Calculated properties

Q: What does PET-MAD-S 1.6 (machine-learned potential) give for tetragonal KAgSe (space group P4/nmm)?
A: The volume is 26.2 Å³ per atom.
Experimentally, KAgSe (P4/nmm) has a volume of 25.84 Å³/atom (diffraction).

Task: estimate the r2SCAN result for AgPbBr3 (space group Pm) (+2.4% biaxial strain in the (001) plane, other dimensions held).
Answer: energy relative to the unstrained cell 5.469 meV/atom and mean in-plane stress, positive in tension 0.899 GPa

Q: What does HSE06 give for orthorhombic stannous telluride (space group Pnma) (under biaxial strain of -3% in the (100) plane, other dimensions fixed)?
A: The density of states within about 0.2 eV of the Fermi level is 0.040 states/eV per atom.

Q: What does r2SCAN give for rhombohedral Ga5PAsSb3 (space group R3m) (under biaxial strain of +1.6% in the (10-10) plane, other dimensions fixed)?
A: The energy relative to the unstrained cell is 5.804 meV/atom and the mean in-plane stress, positive in tension is 2.176 GPa.

Q: What does optB88-vdW give for trigonal ordered Hf0.5Zr0.5N (space group P-3m1)?
A: The density of states within about 0.2 eV of the Fermi level is 0.289 states/eV per atom.

Q: What does PET-OMAD-S (machine-learned potential) give for cubic Y2CuAl (space group Fm-3m)?
A: The formation energy is -0.29 eV per atom.

Task: estimate the PBEsol result for monoclinic Ba3Cd2Sb4 (space group C2/m).
Answer: volume 33.7 Å³ per atom
Experiment gives Ba3Cd2Sb4 (C2/m) a volume of 34.31 Å³/atom (120 K, diffraction).

Q: What does r2SCAN give for cubic ordered RuGa0.5Al0.5 (space group Fm-3m)?
A: The elastic constant C44 is 133.7 GPa, the Poisson's ratio (Hill average) is 0.286, the longitudinal speed of sound in a polycrystal is 6.368 km/s, the transverse speed of sound in a polycrystal is 3.485 km/s and the elastic Debye temperature is 487.3 K.

Task: estimate the BEEF-vdW result for rhombohedral ordered Zn0.25Hg0.75S (space group R3m).
Answer: volume 25.9 Å³ per atom

Task: estimate the r2SCAN result for tetragonal Rb2PdH2 (space group I4/mmm).
Answer: static dielectric constant 8.7

Q: What does HSE06 give for hexagonal SrAuSb (space group P-6m2) (under uniaxial strain of +1.6% in the [11-20] direction)?
A: The volume is 28.6 Å³ per atom.
Experiment gives unstrained SrAuSb (P63/mmc) a volume of 27.40 Å³/atom (diffraction).

Q: What does PET-OMAD-S (machine-learned potential) give for cubic Ta3W5 (space group Im-3m)?
A: The formation energy is -0.07 eV per atom.